[hybrid DFT (HSE06)] trigonal calcium hydrosulfide in #164: computed min. direct gap = 5.00 eV
[hybrid DFT (HSE06)] RhSbO4 in Cmmm: computed min. direct gap = 1.03 eV
[hybrid DFT (HSE06)] tetragonal RbAuO in #139: computed min. direct gap = 2.75 eV, calculated density = 6.68 g/cm³, energy above the convex hull of competing phases = -86 meV per atom
[hybrid DFT (HSE06)] Na2ZnS2 in Ibam: computed min. direct gap = 3.49 eV, calculated density = 2.74 g/cm³
[hybrid DFT (HSE06)] cubic CdZn₃S₄ in #215: computed min. direct gap = 2.99 eV; vs experimental value: Cd0.25Zn0.75S (alloy, P63mc): band gap 3.2 eV (film, optical absorption)
[hybrid DFT (HSE06)] cubic Cs₂PbHgF₆ in #225: computed min. direct gap = 4.33 eV, calculated density = 6.16 g/cm³, energy above the convex hull of competing phases = 0 meV per atom
[hybrid DFT (HSE06)] TbScO3 in R-3 (remark: 4f levels left out): computed min. direct gap = 6.24 eV; vs experimental value: TbScO3 (Pnma): band gap 5.61 eV (film, ellipsometry)
[r2SCAN0] orthorhombic FLiBe in #62: computed min. direct gap = 12.40 eV, calculated density = 2.65 g/cm³, energy above the convex hull of competing phases = -6 meV per atom
[hybrid DFT (HSE06)] monoclinic As₂SeS₂ in #9: computed min. direct gap = 2.14 eV
[DFT (r2SCAN)] monoclinic terbium(III) oxide (remark: 4f levels left out): computed min. direct gap = 4.69 eV; vs experimental value: Tb2O3 (Ia-3): band gap 3.8 eV (optical edge)
[DFT (r2SCAN)] Ba2ZnS3 in C2/m: computed min. direct gap = 2.55 eV; vs experimental value: Ba2ZnS3 (Pnma): band gap 3.18 eV (powder, optical absorption spectrum)
[DFT-PBE] trigonal CaAlSiH in #156: computed min. direct gap = 1.24 eV